First-principles data

Crystal  Symmetry  System  Theory  Remark  Result  measured
Pb<sub>7</sub>STe<sub>6</sub>  C2/m, #12  ε<sub>biax</sub> = +1% in the (001) plane, all other strains zero  DFT-r2SCAN  -  strain energy 2.187 meV atom⁻¹; direction-averaged in-plane stress σ<sub>ip</sub> (positive for tension) 1.047 GPa  -
WAlSe<sub>4</sub>  Pmmm, #47  -  DFT-r2SCAN  -  average volume per atom 22.1 Å3/atom  -
SnGe<sub>2</sub>SSe<sub>5</sub>  Cm, #8  +2.4% (001) biaxial strain  HSE06+D3  -  calculated direct band gap 1.244 eV; strain energy 13.30 meV atom⁻¹; direction-averaged in-plane stress σ<sub>ip</sub> (positive for tension) 3.424 GPa  -
MgIrRhAl  F-43m, #216  -  DFT-HSE06  -  calculated band gap E<sub>g</sub> 0.00 eV  -
MnGe<sub>3</sub>SSe<sub>3</sub>  Cm, #8  -  DFT-r2SCAN  not the ground state  net spin moment 0.62 μ_B/atom  -
RhSeSO<sub>8</sub>  Cm, #8  under 4 GPa  rev-vdW-DF2  -  power reflection coefficient at 589 nm 16.82 %; RI at 589 nm 2.361; optical constant k at λ = 589 nm 0.240; RI at 193 nm 1.574; optical constant k at λ = 193 nm 0.860  -
Cd<sub>2</sub>Ta<sub>2</sub>O<sub>7</sub> (cadmium pyrotantalate)  C2/m, #12  lattice fixed to that of Ca<sub>2</sub>Ta<sub>2</sub>O<sub>7</sub>  DFT-HSE06  -  mean NN distance 1.943 Å; Cd-site bond length averaged over the 6 nearest neighbours 2.355 Å  -
CdTiN2  P3m1  -  DFT-r2SCAN  -  m<sub>e</sub>* 0.30 m0  -
C<sub>4</sub>H<sub>12</sub>Br<sub>4</sub>FeAs  F-43m, #216  -  MACE-MPA-0+D3(BJ) (machine-learned potential)  -  average volume per atom 15.6 Å3/atom  -
CS2  Pnma  at 1.5 GPa  MACE-MPA-0+D3(BJ) (machine-learned potential)  doubtful: it relaxed to a cell whose proportions differ from the given one's by over 8%; without LO-TO splitting  highest Γ-point phonon frequency 1542 1/cm  CS2 (Cmce) at ambient pressure: highest zone-centre phonon 1530 cm⁻¹ (ATR infrared)
Ni<sub>2</sub>AuSn  P4/mmm, #123  -  DFT-PBEsol  -  average volume per atom 14.2 Å3/atom  -
CaGa<sub>2</sub>Se<sub>2</sub>Te<sub>2</sub>  Cccm, #66  ε<sub>biax</sub> = +3.6% in the (001) plane, all other strains zero  r2SCAN+rVV10  -  calculated band gap E<sub>g</sub> 1.28 eV  -
C6H12N2PdS4  P-1  at 6 GPa  EV93  -  calculated direct band gap 2.398 eV  -
MgHgZnS3  P3m1  -  PET-MAD-S 1.6+D3(BJ) (machine-learned potential)  -  bulk modulus B 64 GPa  -
MoNiB<sub>2</sub>  Pnma, #62  -  DFT-PBEsol  -  N(E) within ~0.4 eV of E<sub>F</sub> 0.283 states/eV per atom  -
Tl3AsS3  R3m  -  GW (G0W0@PBE)  -  calculated band gap E<sub>g</sub> 1.30 eV  -